Simulation summary

HSE gives hexagonal LiO (P6_3/mmc, #194) (+2% biaxial strain in the (11-20) plane) a calculated band gap of 4.30 eV. Measurements on unstrained LiO (P63/mmc) find an optical gap of 3.0 eV (powder, 295 K, UV/Vis diffuse reflectance).
GGA-PBEsol predicts that Cs2LiInF6 (P-3m1) (+2.25% shear strain between [11-20] and [0001]) has an energy relative to the unstrained cell of 0.107 meV/atom and a shear stress of 0.084 GPa.
LDA gives Mg2TiO4 (C2/m) a calculated smallest direct gap of 2.718 eV.
DD-RSH-CAM gives thortveitite-type Sc2Si2O7 (+1.5% biaxial strain in the (100) plane) a calculated band gap of 8.75 eV.
PET-MAD-S 1.6 (machine-learned potential) gives Be4Si3CN8 (C2) a bulk modulus of 241 GPa.
HSE predicts that Cu2 In1 Sr2 (Immm, #71) has a density of states within about 0.2 eV of the Fermi level of 0.383 states/eV per atom.
optB86b-vdW predicts that Ag1 Pt1 Zr4 (P4/mmm, #123) has a density of states within about 0.2 eV of the Fermi level of 0.554 states/eV per atom.
r²SCAN gives Pd1 Pt1 Si4 (P4/mmm, #123) (at 5 GPa) a density of states within about 0.2 eV of the Fermi level of 0.271 states/eV per atom.